{"compound": "cubic SnTe", "system": "under 0.5 GPa", "method": "PBE0", "remark": "doubtful: the run may have ended in a false, metastable or unconverged electronic or spin state", "calculated smallest direct gap [eV]": 0.555, "lab value": "SnTe (Fm-3m) at ambient pressure: band gap = 0.3 eV (0 K)"}
{"compound": "NbSe2", "system": "2D sheet, uniaxial Δa/a_0 = +1%, with a the shortest lattice vector", "method": "GFN1-xTB (tight binding)", "calculated band gap [eV]": 0.00}
{"compound": "MoSSe", "space_group": "P63mc, hexagonal", "system": "ε_biax = +2.4% in the (0001) plane", "method": "rev-vdW-DF2", "remark": "without LO-TO splitting", "highest zone-center phonon [cm-1]": 417, "lab value": "MoSSe (P3m1): highest zone-centre phonon = 442 cm⁻¹ (film, 1 layer, 10 K, Raman)"}
{"compound": "Cu2AuAl", "space_group": "Fm-3m, cubic", "system": "under 7.5 GPa", "method": "GGA-PBEsol", "density of states within about 0.2 eV of the Fermi level [states/eV per atom]": 0.250, "mean Fermi velocity [10⁵ m/s]": 12.64}
{"compound": "LiGaSe2", "space_group": "Ama2, orthorhombic", "method": "r²SCAN", "remark": "doubtful: it includes the strain energy of another functional's geometry", "formation energy [eV/atom]": -0.99}
{"compound": "BiScO3", "space_group": "Pm-3m, cubic", "method": "GW (G0W0@PBE)", "calculated smallest direct gap [eV]": 1.387}
{"compound": "Ba4AlSn3", "space_group": "Pmm2, orthorhombic", "method": "GGA-PBE", "density of states within about 0.2 eV of the Fermi level [states/eV per atom]": 0.581}
{"compound": "CdO", "space_group": "P4/nmm, tetragonal", "system": "constrained to the SnO lattice", "method": "rVV10", "mean distance to the nearest neighbour [Å]": 2.197, "mean distance from the Cd site to its 4 nearest neighbours [Å]": 2.197}
{"compound": "ScBiAl2O6", "space_group": "R3", "method": "GGA-PBEsol", "hole mass (harmonic mean over directions) [m_e]": 1.500}
{"compound": "wurtz-stannite MgCu2SiSe4", "system": "uniaxial strain ∥ [100]: -4.5%, transverse dimensions constant", "method": "revTPSS", "hole mass (harmonic mean over directions) [m_e]": 0.481}
{"compound": "RuRhCo", "space_group": "Imm2", "method": "PET-OMat-S (machine-learned potential)", "shear modulus (Hill average) [GPa]": 140.2, "Young's modulus (Hill average) [GPa]": 343.5, "Poisson's ratio (Hill average)": 0.225, "longitudinal speed of sound in a polycrystal [km/s]": 5.904, "transverse speed of sound in a polycrystal [km/s]": 3.515, "elastic Debye temperature [K]": 494.9}
{"compound": "InGa2P3", "space_group": "I-4m2, tetragonal", "system": "uniaxially strained by -1.2% along [100]", "method": "GGA-PBEsol", "electron effective mass [m_e]": 0.10}
{"compound": "BaMgF2Br2", "space_group": "Cm, monoclinic", "method": "PET-MAD-S 1.6 (machine-learned potential)", "volume [Å³/atom]": 23.5}
{"compound": "Cu2GaAlO4", "space_group": "P-3m1, trigonal", "system": "ε_biax = -1.2% in the (0001) plane", "method": "HSE", "calculated band gap [eV]": 2.94, "lab value": "unstrained CuAl0.5Ga0.5O2 (alloy, R-3m): band gap = 2.84 eV (optical absorption)"}
{"compound": "Ti2NbVO8", "space_group": "Pmmm, orthorhombic", "system": "(100) in-plane biaxial strain of +2%, no out-of-plane cell relaxation", "method": "GGA-PBEsol", "mean distance to the nearest neighbour [Å]": 1.975, "shortest distance from O to its first shell of neighbours [Å]": 1.958, "longest distance from O to its first shell of neighbours [Å]": 2.050}
{"compound": "TaVIr2", "space_group": "P4/mmm, tetragonal", "method": "GGA-PBEsol", "volume [Å³/atom]": 14.5}